{"compound": "BaSrRu₂O₆", "space_group": "Fm3̄m", "method": "MACE-MPA-0 (machine-learned potential)", "B0 [GPa]": 165}
{"compound": "Na₃F₂Cl", "space_group": "C2/m", "method": "PET-MAD-S 1.6 (machine-learned potential)", "B0 [GPa]": 37}
{"compound": "CdCl2-type nickel(II) chloride", "method": "rVV10", "B0 [GPa]": 32, "experiment": "bulk modulus = 25.3 GPa"}
{"compound": "zirconium(IV) sulfide", "space_group": "P3̄m1", "method": "PBE+D3(BJ)", "B0 [GPa]": 40, "experiment": "bulk modulus = 32.7 GPa (powder, synchrotron XRD without pressure medium)"}
{"compound": "Ba₂ScTaO₆", "space_group": "P4/mmm", "method": "LDA", "B0 [GPa]": 172}
{"compound": "TiCo₆Sn₃Si₃", "space_group": "P3m1", "method": "PET-OMat-S (machine-learned potential)", "B0 [GPa]": 159}
{"compound": "Co3PtSi8", "space_group": "Pmmm", "method": "PET-OMat-S (machine-learned potential)", "B0 [GPa]": 160}
{"compound": "InBPSb", "space_group": "R3m", "method": "PET-OMat-S (machine-learned potential)", "B0 [GPa]": 68}
{"compound": "Ba₂YNi₄O₈", "space_group": "Cmmm", "method": "MACE-MPA-0 (machine-learned potential)", "B0 [GPa]": 106}
{"compound": "Mg2B", "space_group": "P42/mnm", "method": "PET-MAD-S 1.6 (machine-learned potential)", "B0 [GPa]": 58}
{"compound": "wurtzite gallium(III) phosphide", "space_group": "P6₃mc", "method": "PBEsol", "B0 [GPa]": 85, "experiment": "GaP (F-43m): bulk modulus = 91.43 GPa"}
{"compound": "Zr₄S₂Se₃Te₃", "space_group": "P3m1", "method": "PBE+D3(BJ)", "B0 [GPa]": 38}
{"compound": "ZnInPS", "space_group": "R3m", "method": "PET-OMAD-S (machine-learned potential)", "B0 [GPa]": 66}
{"compound": "AgCo₂", "space_group": "P3̄m1", "method": "PET-OMat-S (machine-learned potential)", "B0 [GPa]": 142}
{"compound": "lithium tantalate", "space_group": "Cmcm", "method": "PBE", "B0 [GPa]": 69, "experiment": "LiTaO3 (trigonal, R3c): bulk modulus = 126.36 GPa (298 K, Hill average of measured adiabatic single-crystal elastic constants)"}
{"compound": "CoPt₂Ni", "space_group": "I4̄m2", "method": "SevenNet-l3i5 (machine-learned potential)", "B0 [GPa]": 236}
{"compound": "In₃AlP₃Sb", "space_group": "Amm2", "method": "PET-MAD-S 1.6 (machine-learned potential)", "B0 [GPa]": 61}
{"compound": "Cu₂InScO₄", "space_group": "P2/m", "method": "MACE-MPA-0 (machine-learned potential)", "B0 [GPa]": 120}
{"compound": "La₂F₃Br₃", "space_group": "P6̄", "method": "PBEsol", "B0 [GPa]": 56}
{"compound": "Ag2S", "space_group": "Pn-3m", "method": "PBE", "B0 [GPa]": 43}
{"compound": "GaIn₂PAs₂", "space_group": "P3m1", "method": "PET-OMAD-S (machine-learned potential)", "B0 [GPa]": 60}
{"compound": "Zn₆S₃SeTe₂", "space_group": "Pmm2", "method": "MACE-MPA-0 (machine-learned potential)", "B0 [GPa]": 54}
{"compound": "TiNb₂MoC₂", "space_group": "Cm", "method": "MACE-MPA-0 (machine-learned potential)", "B0 [GPa]": 217}
{"compound": "GaAlSb₂", "space_group": "F4̄3m", "method": "PET-OMat-S (machine-learned potential)", "B0 [GPa]": 48}